Compound	Symmetry	Case	Theory	Remark	Theoretical electronic band gap [eV]	expt.
W-Fe compound WFe$_{4}$	Fmmm	-	r²SCAN	-	0.0	-
tungsten silicide (WSi)	Pnma	-	r²SCAN	-	0.0	-
GaBi (gallium bismuthide)	Pnnm	-	r²SCAN+rVV10	-	0.0	-
BaCu2NbN3	P21/c	no spin	r²SCAN	-	0.3	-
KCuFe2S4	Cc	-	r²SCAN	-	0.8	-
chromium germanide (Cr$_{2}$Ge)	C2/m	-	r²SCAN	-	0.0	-
magnesium zinc sulfide (MgZn$_{3}$S$_{4}$)	R3c	-	r²SCAN	-	1.9	Zn0.75Mg0.25S (alloy, P63mc): band gap = 3.95 eV (film, 300 K, optical transmission)
barium nickel ruthenium telluride (Ba$_{2}$NiRuTe$_{6}$)	P2$_{1}$/c	-	r²SCAN	without spin-orbit coupling	0.1	-
barium chromium hafnium oxide (BaCrHfO$_{6}$)	Pc	-	r²SCAN	-	1.7	-
rhombohedral germanium selenide	R3m	-	optB86b-vdW	-	0.4	GeSe (orthorhombic, Pnma): band gap = 1.1 eV (indirect)
titanium beryllium oxide (TiBe$_{3}$O)	P3	-	r²SCAN	-	0.0	-
cobalt gallium tin antimonide (CoGaSn$_{2}$Sb$_{3}$)	P$\bar{1}$	-	r²SCAN+rVV10	-	0.0	-
HfTc2O6	C2/m	-	HSE06	-	2.7	-
Ge2Bi5	Pmna	-	r²SCAN+rVV10	-	0.0	-
(NH4)2Rb3Al4TaF22	P1	-	HSE06	-	6.4	-
Cs$_{4}$AsS$_{5}$	C2/m	-	HSE06	-	2.5	-
thallium calcium nitride (TlCa$_{3}$N$_{3}$)	P4/mmm	-	HSE06	-	0.0	-
Ba2Sr3(BO3)3Br	C2221	-	DD-RSH-CAM with spin-orbit coupling	-	7.6	-
hafnium tungsten oxide (HfWO$_{5}$)	P$\bar{1}$	-	HSE06+D3	-	5.0	-
Cs$_{2}$NiF$_{6}$ (cesium hexafluoronickelate(IV))	Fm$\bar{3}$m	-	HSE06	-	4.8	-
Ga2SiS5	P42/m	-	r²SCAN+rVV10	-	1.9	-
BaSrAlNbO6	F-43m	-	HSE06	-	4.5	-
CsTaS4	Cm	-	r²SCAN	-	1.6	-
manganese silicide (Mn$_{2}$Si)	Fm$\bar{3}$m	-	r²SCAN	-	0.1	-
TlFeO(CO3)	P2/c, no. 13	-	r²SCAN+U	-	1.0	-
bismuth scandium oxide (BiScO$_{4}$)	P2/c	-	HSE06	-	2.6	-
In$_{2}$ZnAs$_{2}$Te	Imm2	-	r²SCAN	-	0.5	-
tantalum beryllium boride (TaBeB)	P4$_{2}$mc	-	r²SCAN	-	0.0	-
Zn$_{2}$TeSe	I$\bar{4}$2d	-	evGW0	-	2.7	ZnSe0.5Te0.5 (alloy, F-43m): band gap = 2.12 eV
Hf2GeO5	P21/c	no spin	r²SCAN+rVV10	-	2.5	-
zinc beryllium sulfide (ZnBe$_{2}$S$_{3}$)	I$\bar{4}$	-	r²SCAN+rVV10	-	3.5	-
scandium gold phosphide (Sc$_{2}$Au$_{3}$P$_{4}$)	P$\bar{1}$	-	r²SCAN+rVV10	-	0.0	-